Ca6SnO8 (space group No. 225), point defect Bi_{Sn}, 1 of 4 replaced; HSE06; calculated widest gap near the Fermi level: 2.043 eV; calculated gap between filled and empty levels: 1.085 eV; net spin moment of the cell: 1 μB; largest spin moment on one atom: 0.166 μB
stannite copper zinc tin sulphide, point defect Hg_{Zn}, 1 of 4 replaced; PBEsol (remark: doubtful: the result may have an error that comes from the set-up or the analysis); calculated widest gap near the Fermi level: 0.216 eV
In2Si2O7 (indium pyrosilicate) (space group No. 12), point defect S_{O} (site 3 of 3), 1 of 28 replaced; PBEsol (remark: doubtful: the cell isn't fully relaxed); calculated widest gap near the Fermi level: 2.138 eV; calculated gap between filled and empty levels: 2.138 eV
Ga2S3 (digallium trisulfide) (space group No. 8); HSE06; calculated widest gap near the Fermi level: 2.518 eV; calculated gap between filled and empty levels: 2.518 eV [experiment: Ga2S3 (Cc): band gap = 3.2 eV]
Na2LiIrCl6 (space group No. 146); HSE06; calculated widest gap near the Fermi level: 3.918 eV; calculated gap between filled and empty levels: 3.918 eV
InAlAsSb (space group No. 160); r2SCAN; calculated widest gap near the Fermi level: 0.407 eV; calculated gap between filled and empty levels: 0.407 eV
PbBPO5 (lead borophosphate) (space group No. 152); PBEsol; calculated widest gap near the Fermi level: 4.396 eV; calculated gap between filled and empty levels: 4.396 eV
FrNiBr3 (space group No. 194), neutral point defect v_{Ni}, 30 atoms/cell; PBEsol; calculated widest gap near the Fermi level: 0.401 eV; calculated gap between filled and empty levels: 0.000 eV
HfZrS2Te2, neutral point defect v_{Te} in a sheet, 36 atoms/cell; HSE06; calculated widest gap near the Fermi level: 0.657 eV
InAl7As8 (space group No. 25), neutral point defect v_{As} (site 2 of 6), 32 atoms/cell; B3PW91 (remark: doubtful); calculated widest gap near the Fermi level: 0.701 eV; net spin moment of the cell: 1 μB
W4STe7 (space group P1); rVV10 (remark: doubtful: it relaxed to a cell whose proportions differ from the given one's by over 8%); calculated widest gap near the Fermi level: 0.561 eV; calculated gap between filled and empty levels: 0.561 eV
CdHgZnTe3 (space group P3m1), Ga substituting for Zn (site 2 of 2), 1 in 8; HSE06; calculated widest gap near the Fermi level: 0.317 eV; calculated gap between filled and empty levels: 0.000 eV
α-divanadium pentoxide (space group No. 59), point defect Mn_{V}, 1 of 8 replaced; PBE0 (remark: doubtful); calculated widest gap near the Fermi level: 3.600 eV [experiment: undoped V2O5 (orthorhombic layered (Pmmn)): optical gap = 2.3 eV (single crystal, 300 K, transmission EELS)]
Hf3S4Se2 (space group No. 157), neutral point defect v_{S} (site 1 of 2), 27 atoms/cell; HSE06+D3(BJ) (remark: doubtful: the k-mesh, or the interpolation on it, may be too coarse); calculated widest gap near the Fermi level: 1.756 eV
ZrICl (space group C2/m), Br substituting for Cl, 8.33% Br; rVV10; calculated widest gap near the Fermi level: 0.507 eV; calculated gap between filled and empty levels: 0.507 eV
titanite-type CaAlSiO4F, point defect Sb_{Si}, 1 of 4 replaced; TPSSh; calculated widest gap near the Fermi level: 2.713 eV; calculated gap between filled and empty levels: 1.293 eV; net spin moment of the cell: 1 μB; largest spin moment on one atom: 0.340 μB